Simulation summary

1. Hf2NbN (Cmmm): hybrid DFT (HSE06) (remark: without LO-TO splitting) highest-frequency Γ mode without LO–TO splitting 668 cm-1
2. HgCd4Se4Te (Imm2), at the lattice parameters of HgZn4Se4Te: DFT (r2SCAN) (remark: without LO-TO splitting) highest-frequency Γ mode without LO–TO splitting 247 cm-1
3. Hf4PtPd (P4/mmm), +1.2% axial strain in the [001] direction: DFT (PBEsol) (remark: without LO-TO splitting) highest-frequency Γ mode without LO–TO splitting 173 cm-1
4. CaAlGa3O7 (P1), +2% axial strain in the [010] direction: DFT (PBEsol) (remark: doubtful: the cell isn't fully relaxed; without LO-TO splitting) highest-frequency Γ mode without LO–TO splitting 852 cm-1
5. LiAg4Br5 (I4/m): SevenNet-l3i5 (machine-learned potential) (remark: without LO-TO splitting) highest-frequency Γ mode without LO–TO splitting 154 cm-1
6. SrLaAg2Si2 (P-3m1): hybrid DFT (HSE06) (remark: without LO-TO splitting) highest-frequency Γ mode without LO–TO splitting 270 cm-1
7. NbVMo2Se8 (Pmm2): r²SCAN+D3(BJ) (remark: without LO-TO splitting) highest-frequency Γ mode without LO–TO splitting 343 cm-1
8. Sc2NiGa (P4/mmm): DFT (PBEsol) (remark: without LO-TO splitting) highest-frequency Γ mode without LO–TO splitting 264 cm-1
9. L12 TaRh3 (Pm-3m), -2.4% uniaxial strain along [001]: DFT (r2SCAN) (remark: without LO-TO splitting) highest-frequency Γ mode without LO–TO splitting 237 cm-1
10. B20 MnSi, biaxial ε∥ = +2.25%, (001) plane: hybrid DFT (HSE06) (remark: doubtful; without LO-TO splitting) highest-frequency Γ mode without LO–TO splitting 393 cm-1 [experiment: unstrained MnSi (B20 cubic, P213): highest zone-centre phonon 450.9 cm⁻¹ (single crystal, 40 K, inelastic neutron scattering)]
11. AuSn2 (R-3m), +2.25% shear strain between [11-20] and [0001]: SOGGA (remark: without LO-TO splitting) highest-frequency Γ mode without LO–TO splitting 118 cm-1
12. Li2BaCaAs2 (P-3m1): DFT (r2SCAN) (remark: without LO-TO splitting) highest-frequency Γ mode without LO–TO splitting 389 cm-1
13. Ba2AsPS6 (R3): MACE-MPA-0+D3(BJ) (machine-learned potential) (remark: doubtful; without LO-TO splitting) highest-frequency Γ mode without LO–TO splitting 577 cm-1
14. cubic antiperovskite Ca3AuN: DFT (r2SCAN) (remark: without LO-TO splitting) highest-frequency Γ mode without LO–TO splitting 330 cm-1
15. Ti3Mo2Zr3C8 (P3m1): DFT (r2SCAN) (remark: without LO-TO splitting) highest-frequency Γ mode without LO–TO splitting 746 cm-1
16. Cs2La2SSe3 (P3m1), biaxial ε∥ = -0.75%, (0001) plane: DFT (r2SCAN) (remark: without LO-TO splitting) highest-frequency Γ mode without LO–TO splitting 236 cm-1
17. Sc2RhNi (P4/mmm), on the lattice of Sc2RhPd: MACE-MPA-0 (machine-learned potential) (remark: without LO-TO splitting) highest-frequency Γ mode without LO–TO splitting 226 cm-1
18. Mn3HgTe4 (R3m): MACE-MPA-0 (machine-learned potential) (remark: not the ground state; without LO-TO splitting) highest-frequency Γ mode without LO–TO splitting 174 cm-1
19. NbMo2 (P4/mmm): DFT (PBEsol) (remark: without LO-TO splitting) highest-frequency Γ mode without LO–TO splitting 261 cm-1
20. Sc4Au3In (R-3m): PET-OMat-S (machine-learned potential) (remark: without LO-TO splitting) highest-frequency Γ mode without LO–TO splitting 208 cm-1
21. GeTiO4 (Cc): DFT (r2SCAN) (remark: without LO-TO splitting) highest-frequency Γ mode without LO–TO splitting 1023 cm-1
22. dehydroxylated pyrophyllite (Al2Si4O11) (P-1): r²SCAN+D3(BJ) (remark: without LO-TO splitting) highest-frequency Γ mode without LO–TO splitting 1140 cm-1
23. ZrS2 (P63mc): HSE06+D3 (remark: without LO-TO splitting) highest-frequency Γ mode without LO–TO splitting 362 cm-1 [experiment: ZrS2 (P-3m1): highest zone-centre phonon 335 cm⁻¹ (Raman at room temperature)]
24. Pd2GeSi (P4mm): DFT (PBEsol) (remark: without LO-TO splitting) highest-frequency Γ mode without LO–TO splitting 310 cm-1
25. CaPdAl6 (P4/mmm), biaxial ε∥ = -0.8%, (001) plane: DFT (r2SCAN) (remark: without LO-TO splitting) highest-frequency Γ mode without LO–TO splitting 398 cm-1
26. Pb2CdSn2S5 (R-3m), +1.5% (0001) biaxial strain, out-of-plane dimension fixed: DFT (r2SCAN) (remark: without LO-TO splitting) highest-frequency Γ mode without LO–TO splitting 234 cm-1
27. Hf2HgI2Br2 (C2/m): DFT (PBEsol) (remark: without LO-TO splitting) highest-frequency Γ mode without LO–TO splitting 195 cm-1
28. Mg5CdS2Se2Te2 (P1): hybrid DFT (HSE06) (remark: without LO-TO splitting) highest-frequency Γ mode without LO–TO splitting 334 cm-1
29. Li3SbS4 (P-43m), -0.5% biaxial strain in the (001) plane: DFT (r2SCAN) (remark: without LO-TO splitting) highest-frequency Γ mode without LO–TO splitting 401 cm-1
30. Mg6HfO8 (Fm-3m): DFT (PBEsol) (remark: without LO-TO splitting) highest-frequency Γ mode without LO–TO splitting 675 cm-1
31. K2WO2F4 (C2/m): DFT (r2SCAN) (remark: without LO-TO splitting) highest-frequency Γ mode without LO–TO splitting 874 cm-1
32. BaYAgTe3 (Cmcm): DFT (PBEsol) (remark: without LO-TO splitting) highest-frequency Γ mode without LO–TO splitting 164 cm-1